{"formula": "rhombohedral Mg2PBr", "sg": "R3m", "case": "-3% (11-20) biaxial strain", "xc": "DFT (PBE)", "electron effective mass [m0]": 0.18}
{"formula": "tetragonal Fe2CoPd5 intermetallic", "sg": "P4/mmm", "case": "+1.5% (100) biaxial strain", "xc": "SCAN", "calculated band gap [eV]": 0.00}
{"formula": "β-Si3N4", "case": "under uniaxial strain of -1.6% in the [0001] direction", "xc": "GFN1-xTB (tight binding)", "reciprocal of the direction-averaged inverse hole effective mass [m0]": 1.744, "strain energy per atom [meV per atom]": 3.016, "tension-positive uniaxial stress [GPa]": -5.355}
{"formula": "orthorhombic Fe2MnPt3Ni2 intermetallic", "sg": "Cmmm", "xc": "DFT-LDA", "remark": "doubtful: it includes the strain energy of another functional's geometry", "formation energy [eV per atom]": -0.08}
{"formula": "tetragonal BaSrIrO4 (barium strontium iridium oxide)", "sg": "I4mm", "case": "applied [110]–[001] shear of +1.5%", "xc": "PW91", "DOS near E_F (about ±0.2 eV) [states/eV per atom]": 0.532}
{"formula": "TiZrSe2Te2", "case": "2D form", "xc": "DFT (PBE)", "remark": "doubtful", "WF [eV]": 4.97}
{"formula": "ScNiBO4", "sg": "Pmc21", "xc": "PBE+U", "atomic volume [A^3/atom]": 10.4}
{"formula": "KNiP3O9", "sg": "R3", "case": "-0.75% biaxial strain in the (11-20) plane", "xc": "DFT (PBE)", "net magnetization [Bohr magnetons per atom]": 0.14}
{"formula": "GeBiSbSe4", "sg": "I-4m2", "case": "at 8 GPa", "xc": "DFT (PBEsol)", "change in cell volume [%]": -10.56}
{"formula": "hexagonal In2CdGeO6", "sg": "P-6m2", "xc": "MACE-MPA-0 (machine-learned potential)", "remark": "without LO-TO splitting", "highest-frequency Γ mode without LO–TO splitting [1/cm]": 724}
{"formula": "ZrGe2O6", "sg": "C222", "xc": "PET-OMat-S (machine-learned potential)", "atomic volume [A^3/atom]": 19.8}
{"formula": "cubic La2TiNiO6 (lanthanum titanium nickel oxide)", "sg": "Fm-3m", "xc": "DFT-LDA", "net magnetization [Bohr magnetons per atom]": 0.20}
{"formula": "trigonal RuNi intermetallic", "sg": "P3m1", "xc": "DFT (PBE)", "atomic volume [A^3/atom]": 12.6}
{"formula": "tetragonal NiRh2 intermetallic", "sg": "I4/mmm", "xc": "MACE-MPA-0 (machine-learned potential)", "atomic volume [A^3/atom]": 13.3}
{"formula": "GaCrS2Cl2", "case": "2D form", "xc": "HSE06 hybrid DFT", "calculated band gap [eV]": 1.58}
{"formula": "AuIn4", "sg": "Ccce", "xc": "PET-OMAD-S (machine-learned potential)", "formation energy [eV per atom]": -0.12}
{"formula": "tetragonal PdAgCu2 intermetallic", "sg": "P4/mmm", "case": "at the lattice parameters of AuAgCu2", "xc": "DFT (PBE)", "remark": "doubtful: it relaxed to a cell whose proportions differ from the given one's by over 8%", "calculated band gap [eV]": 0.00}
{"formula": "orthorhombic AgCuS (silver copper sulfide)", "sg": "Cmcm", "case": "5 GPa", "xc": "DFT (PBEsol)", "change in cell volume [%]": -10.43}
{"formula": "rhombohedral IrV2RuO6 (iridium vanadium ruthenium oxide)", "sg": "R3", "xc": "r2SCAN meta-GGA", "ρ [g/cc]": 7.905, "mean nearest-neighbor separation [Å]": 1.977, "lattice constant a [Å]": 5.043, "c-axis lattice parameter [Å]": 14.05, "mean bond length between the Ir site and its 6 nearest neighbours [Å]": 2.061}
{"formula": "Mg2ZnO3", "sg": "P3m1", "case": "+1.6% biaxial strain in the (0001) plane", "xc": "DFT-LDA", "calculated minimum direct band gap [eV]": 1.863}
{"formula": "tetragonal PbSi4 (lead silicide)", "sg": "I-4m2", "xc": "DFT (PBE)", "DOS near E_F (about ±0.2 eV) [states/eV per atom]": 0.053}
{"formula": "hexagonal Ba2H3NO6", "sg": "P-62m", "case": "at the lattice parameters of Sr2H3NO6", "xc": "DFT (PBEsol)", "reciprocal of the direction-averaged inverse hole effective mass [m0]": 1.023}
{"formula": "rhombohedral Ge5Se2Te3", "sg": "R-3m", "case": "1.5 GPa", "xc": "DFT-LDA", "remark": "doubtful: the gap is so narrow that the bands may be crossed or inverted", "calculated minimum direct band gap [eV]": 0.205}
{"formula": "B2 CdAu", "sg": "Pm-3m", "case": "+2.4% (001) biaxial strain", "xc": "r2SCAN meta-GGA", "lowest ω_opt(Γ) (< 0 if imaginary) [1/cm]": 104.7}
{"formula": "NiCo5Pd2", "sg": "P3m1", "xc": "DFT (PBE)", "atomic volume [A^3/atom]": 12.2}
{"formula": "Cd2SSe", "sg": "Cm", "case": "+1% biaxial strain in the (100) plane", "xc": "Stillinger-Weber (force field)", "atomic volume [A^3/atom]": 26.6}
{"formula": "rhombohedral Pb2ZrTiO6 (lead zirconium titanium oxide)", "sg": "R3m", "xc": "DFT (PBEsol)", "ρ [g/cc]": 8.099, "mean nearest-neighbor separation [Å]": 2.053, "lattice constant a [Å]": 5.706, "c-axis lattice parameter [Å]": 14.17, "minimum pair distance r_min around Pb sites [Å]": 2.450}
{"formula": "beta-GaSe", "sg": "P6_3/mmc", "xc": "PBE+D3(BJ)", "calculated band gap [eV]": 0.87, "expt.": "band gap = 2.0 eV"}
{"formula": "monoclinic W4STe7", "sg": "Cm", "xc": "r2SCAN meta-GGA", "remark": "doubtful: it includes the strain energy of another functional's geometry", "formation energy [eV per atom]": -0.15}
{"formula": "Pb2ZrTaO6", "sg": "P4/mmm", "case": "on the lattice of Ba2ZrTaO6", "xc": "r2SCAN meta-GGA", "mean nearest-neighbor separation [Å]": 2.215, "mean bond length between the Pb site and its 12 nearest neighbours [Å]": 2.936}
{"formula": "tetragonal MnFePtNi intermetallic", "sg": "P4mm", "xc": "DFT (PBE)", "remark": "doubtful", "DOS near E_F (about ±0.4 eV) [states/eV per atom]": 0.969, "largest local spin magnetic moment μ_spin [Bohr magnetons]": 3.563}
{"formula": "MgMn2Se3", "sg": "Cmcm", "case": "+1.5% biaxial strain in the (001) plane", "xc": "DFT (PBEsol)", "largest local spin magnetic moment μ_spin [Bohr magnetons]": 4.550}